First-principles data

rock salt SrTe
functional: PBE0@PBE
calculated lowest direct band-gap energy E_dir: 3.931 eV
experimental value: smallest direct gap = 3.6 eV (optical spectroscopy)

zinc blende BeS in F-43m
functional: hybrid DFT (HSE06)
calculated lowest direct band-gap energy E_dir: 6.833 eV

2H-CuScO2 in P63/mmc
functional: DFT-LDA
calculated lowest direct band-gap energy E_dir: 2.354 eV
experimental value: CuScO2 (3-layer polytype, R-3m): optical gap = 3.88 eV (powder, UV-vis absorption spectra)

CaMg2Bi2 in P-3m1, under 1 GPa pressure
functional: DFT (PBEsol)
calculated lowest direct band-gap energy E_dir: 0.599 eV